Computed values

DFT-HSE06 predicts that a sheet of HfZrS4 has a calculated bandgap energy of 1.91 eV. HSE06@PBE predicts that LaBiAl2O6 (P42/mcm) (uniaxial strain ε = +1.5% along [100]) has a calculated bandgap energy of 4.22 eV. HSE06@PBE gives BiTaO4 (P-4m2) a calculated bandgap energy of 2.54 eV. In the lab, BiTaO4 (phase not stated) shows a band gap of 2.7 eV. WC gives Mo6PtSi (Pm-3) a calculated bandgap energy of 0.00 eV. optB88-vdW predicts that ordered Mg0.25Zn0.75O (P3m1) (under biaxial strain of -1% in the (0001) plane) has a calculated bandgap energy of 1.18 eV. In the lab, Mg0.25Zn0.75O (alloy, wurtzite, P63mc) shows a band gap of 3.8 eV (film, 300 K, optical absorption). DFT-PBE gives ordered GaP0.5As0.5 (P3m1) (in the unit cell of Al2PAs) a calculated bandgap energy of 0.73 eV. When unstrained GaP0.5As0.5 (alloy, F-43m) is measured, the band gap is 2.0 eV (300 K). GW (G0W0@PBE) gives CuAu-ordered In0.5Ga0.5P (under biaxial strain of +1% in the (001) plane) a calculated bandgap energy of 1.28 eV. As measured, unstrained In0.5Ga0.5P (alloy, F-43m) has a band gap of 1.9 eV (298 K, direct, random alloy (disordered Ga/In)). DFT-HSE06 predicts that InB3Al2N6 (P3m1) has a calculated bandgap energy of 1.80 eV. DFT-r2SCAN predicts that ordered Ta0.5Nb0.5Te4 (P422) has a calculated bandgap energy of 0.00 eV. DFT-PBE predicts that Ba2ScBiO6 (P4/mmm) (on the lattice of Ba2ScTaO6) has a calculated bandgap energy of 0.00 eV. HSE06@PBE gives 2H-GeC a calculated bandgap energy of 3.23 eV. PBE+D3(BJ) predicts that ordered WS0.5Se1.5 (P3m1) (under biaxial strain of -0.75% in the (0001) plane) has a calculated bandgap energy of 0.82 eV. HSE06@PBE predicts that orthorhombic ZnSiN2 (Pna21) (under biaxial strain of +0.8% in the (010) plane) has a calculated bandgap energy of 4.80 eV. optB88-vdW gives ordered WVSe0.5Te3.5 (Pm) (in the unit cell of W2Mo2SeTe7) a calculated bandgap energy of 0.00 eV. DFT (LDA) predicts that In3P2As (P3m1) has a calculated bandgap energy of 0.18 eV. AM05 gives ordered Hf0.5Zr0.5GeO4 (C222) (in the unit cell of HfZrMo2O8) a calculated bandgap energy of 2.36 eV. DFT (LDA) gives CaCN2 (R-3m) (+4.5% shear, axes [0001] and [1-100]) a calculated bandgap energy of 3.54 eV. GW (G0W0@PBE) predicts that PbGeCl4 (R-3m) has a calculated bandgap energy of 4.20 eV. WC gives CoNiAu2Sn4 (C2/m) (under biaxial strain of -1.5% in the (001) plane) a calculated bandgap energy of 0.00 eV. DFT (LDA) gives ordered Cd0.5Zn0.5S (P3m1) a calculated bandgap energy of 1.05 eV. DFT-HSE06 predicts that ordered MgHf0.5Ti0.5O3 (Pmm2) has a calculated bandgap energy of 4.16 eV. DFT-r2SCAN gives WCoSi4 (P4/mmm) a calculated bandgap energy of 0.00 eV. DFT (LDA) gives LuIn2GaO6 (R3) a calculated bandgap energy of 2.32 eV. DFT-PBEsol gives TiV2RuO6 (R3) (under biaxial strain of +0.5% in the (0001) plane) a calculated bandgap energy of 0.00 eV. HSE06@PBE gives a 2D form of AlN a calculated bandgap energy of 4.05 eV. revTPSS gives Co2PI (P-6m2) (P = 10 GPa) a calculated bandgap energy of 0.00 eV. PW91 gives ScBN2 (P4/mmm) a calculated bandgap energy of 0.00 eV. optB88-vdW predicts that 2H-VTe2 has a calculated bandgap energy of 0.00 eV. PBE0@PBE gives WMoO6 (P4cc) (-1.5% biaxial strain in the (100) plane) a calculated bandgap energy of 3.08 eV. DFT-PBE predicts that Ni3Sn3In (Cm) has a calculated bandgap energy of 0.00 eV. r2SCAN+D3(BJ)-ATM predicts that Ba3Ti2SnO9 (Cmmm) (uniaxial strain ε = -1.2% along [100]) has a calculated bandgap energy of 2.75 eV. DFT-HSE06 gives LuYAl2O6 (Pmma) (Pmma ordered phase, 67% dissimilar pairs) a calculated bandgap energy of 6.19 eV.